DFT results

crystal & space group & system & experiment & method & remark & maximum zone-center phonon frequency (no LO-TO splitting) [cm^-1] \\
\hline
Au2AgInSn4 & P2/m & - & - & PET-OMat-S (machine-learned potential) & without LO-TO splitting & 159 \\
Y2GeSiO7 & Cm & - & - & MACE-MPA-0+D3(BJ) (machine-learned potential) & without LO-TO splitting & 969 \\
WC-type MoC & - & uniaxial strain ∥ [0001]: +1%, transverse dimensions constant & - & MACE-MPA-0 (machine-learned potential) & without LO-TO splitting & 494 \\
TaZrSe$_{2}$ & No. 187 & - & - & PBE & without LO-TO splitting & 281 \\
Au3Zn & Pm-3m & - & - & PBEsol & without LO-TO splitting & 153 \\
CaCdO2 & P4/mmm & +3.6% biaxial strain in the (001) plane, other dimensions held & - & LDA & without LO-TO splitting & 407 \\
Ca$_{2}$Ag$_{3}$Ga$_{3}$ & No. 6 & - & - & PET-OMat-S (machine-learned potential) & without LO-TO splitting & 190 \\
NbW & No. 67 & - & - & PBEsol & without LO-TO splitting & 230 \\
zincblende GaN & - & - & highest zone-centre phonon 552 cm⁻¹ & PBEsol & without LO-TO splitting & 537 \\
zincblende InSb & - & under uniaxial strain of +1% in the [001] direction & unstrained InSb (F-43m): highest zone-centre phonon 184.8 cm⁻¹ & PET-OMat-S (machine-learned potential) & without LO-TO splitting & 160 \\
tetrataenite (NiFe) & - & at a pressure of 3 GPa & - & PBEsol & without LO-TO splitting & 308 \\
Ruddlesden-Popper Ba2SnO4 & I4/mmm & -1.5% biaxial strain in the (001) plane & - & rigid-ion Morse (force field) & without LO-TO splitting & 736 \\